First-principles data

## TiP-type HfAs (P63/mmc)
SCAN results
mean density of states in a window of roughly ±0.2 eV centred on E_F: 0.267 states/eV per atom

## C2H6N4Se2 (P2_1/c), at 4.5 GPa
HSE06+D3 results
V/N: 9.6 Å3/atom

## SnSiO4 (P312), biaxially strained by +1.5% in the (0001) plane
PBEsol results
remark: doubtful
m_h* (harmonic average over directions): 4.215 m₀

## GdY2Ag3In3 (Amm2)
PBEsol results
mean density of states in a window of roughly ±0.2 eV centred on E_F: 0.462 states/eV per atom
spin polarisation in the vicinity of the Fermi level: -6.94 %
maximum atom-resolved spin moment: 6.814 Bohr magnetons

## Pt5Al (P4/mmm)
PBEsol results
lowest optical phonon frequency at Γ (imaginary shown as negative): 52.45 cm^-1

## BaTi2AlO6 (Cm)
PBEsol+DMFT results
largest screened d-shell local moment in the paramagnetic phase: 0.985 Bohr magnetons
largest instantaneous d-electron local moment: 1.384 Bohr magnetons

## Sr2Au6In (Fm-3m)
PET-MAD-S 1.6 (machine-learned potential) results
arithmetic mean of the Voigt and Reuss shear moduli: 13.96 GPa
E_VRH: 39.25 GPa
elastic tensor component C11: 105.0 GPa
elastic tensor component C12: 52.00 GPa
elastic tensor component C44: 8.81 GPa
ν_H: 0.406

## InGaS3 (Cmc2_1), +0.5% axial strain in the [001] direction
HSE06+D3(BJ) results
calculated bandgap: 2.78 eV
expt.: unstrained InGaS3 (P61): band gap = 2.73 eV (imaging spectroscopic ellipsometry)

## CrPd2 (P21/m)
PBEsol results
minimum first-shell distance around Pd: 2.639 Å
longest Pd bond length in the first coordination shell: 2.769 Å

## Y4Hf2As5P (Cm), -1.2% axial strain in the [010] direction
r2SCAN results
lattice parameter a: 20.90 Å
lattice constant b: 3.927 Å
unit-cell parameter c: 6.901 Å
D_calc: 6.958 g/cm3
mean NN distance: 2.771 Å
minimum first-shell distance around Y: 2.828 Å

## Ca2Pd6B (Fm-3m)
PET-MAD-S 1.6 (machine-learned potential) results
arithmetic mean of the Voigt and Reuss shear moduli: 42.45 GPa
E_VRH: 113.1 GPa
elastic tensor component C11: 167.6 GPa
elastic tensor component C12: 84.76 GPa
elastic tensor component C44: 43.13 GPa
ν_H: 0.332

## CO2 (P42/mnm)
rVV10 results
remark: doubtful: two programs disagree under rVV10
V/N: 14.0 Å3/atom
expt.: CO2 (Pa-3): volume = 14.82 Å³/atom (150 K, diffraction)

## ZrCr2Se8 (P-3m1), on the lattice of ZrMo2Se8
r2SCAN+D3(BJ) results
mean NN distance: 2.236 Å
mean bond length between the Cr site and its 4 nearest neighbours: 2.209 Å

## Ag2NiGeSe4 (I-4), ↑↓↑↓ spin stacking of (001) planes
HISS results
V/N: 24.5 Å3/atom

## FeRh4Si2 (R-3m)
PET-OMat-S (machine-learned potential) results
arithmetic mean of the Voigt and Reuss shear moduli: 79.44 GPa
E_VRH: 210.0 GPa
elastic tensor component C11: 302.9 GPa
elastic tensor component C12: 147.7 GPa
elastic tensor component C13: 149.5 GPa
elastic tensor component C33: 270.0 GPa

## TaNbPd6 (P-6m2), biaxially strained by +1% in the (11-20) plane
r2SCAN results
ε_⊥ (normal to the (11-20) plane): -0.735 %